Computed values

Within SevenNet-0 (machine-learned potential), AuGa4InY [P4/mmm, No. 123] is found to have a lowest optical phonon at the zone centre (negative if imaginary) of 23.74 cm⁻¹.
Cd2HgMgTe4 [Pmm2, No. 25] was studied in LDA, where its energy of formation equals -0.43 eV/atom.
Within r2SCANh, LaO3Sc [P63/mmc, No. 194] is found to have a calculated band gap of 4.62 eV. When LaO3Sc (Pnma) is measured, the band gap is 6.0 eV (onset of optical conductivity).
Within GGA-PBEsol, Ga3P2Sb [I-4m2, No. 119] (under 1.5 GPa pressure) is found to have a volume of 22.2 Å³/atom.
AgK2LiO4Th [Cm, No. 8] was studied in GGA-PBEsol, where its bulk modulus equals 46 GPa.
Within PET-MAD-S 1.6 (machine-learned potential), GaInSrZn2 [I4mm, No. 107] is found to have an elastic constant C44 of 17.85 GPa, a Poisson's ratio (Hill average) of 0.314, a longitudinal speed of sound in a polycrystal of 3.688 km/s, a transverse speed of sound in a polycrystal of 1.921 km/s and an elastic Debye temperature of 228.3 K.
tetragonal perovskite HfO3Sr (+4.5% biaxial (100) strain at constant perpendicular cell length) was studied in r²SCAN, where its mean distance to the nearest neighbour equals 2.246 Å, its shortest distance from Hf to its first shell of neighbours equals 2.105 Å and its longest distance from Hf to its first shell of neighbours equals 2.167 Å.
AgMg4Rh [P4/mmm, No. 123] was studied in MS-B86bl, where its density of states within about 0.2 eV of the Fermi level equals 0.276 states/eV per atom.
Within HSE, wurtzite GaAs [P63mc] (+3% biaxial strain in the (11-20) plane) (remark: without LO-TO splitting) is found to have a top optical phonon of 260 cm-1. In the lab, GaAs (P63mc) shows a highest zone-centre phonon of 267 cm⁻¹ (nanostructure, Raman scattering at room temperature).
Within evGW0@r2SCAN, LaScNb2O8 [I-4] is found to have a calculated smallest direct gap of 5.772 eV.
Within GGA-PBEsol, GeP2 [Pa-3, No. 205] is found to have a density of 4.270 g/cm³, a mean distance to the nearest neighbour of 2.261 Å, a lattice constant a of 5.938 Å and a mean distance from P to its nearest neighbour of 2.137 Å.
InSn [P4/mmm, No. 123] was studied in RPA@r2SCAN, where its energy of formation equals 0.07 eV/atom.
Within r2SCAN+rVV10, HfO6PbSc2 [R3, No. 146] is found to have a calculated smallest direct gap of 3.540 eV.
Within MS-B86bl, AsCO3 [R-3m, No. 166] (remark: doubtful) is found to have a hole mass (harmonic mean over directions) of 0.727 m_e.
OSZn2 [Pmmn, No. 59] was studied in GW (G₀W₀@r2SCAN), where its calculated band gap equals 2.36 eV. In experiments on ZnO0.5S0.5 (alloy), the band gap is 2.6 eV (films by pulsed laser deposition and ALD).
CsRbV2N4 [F-43m] (-1% uniaxial strain along [110]) was studied in GLLB-SC, where its calculated smallest direct gap equals 1.269 eV.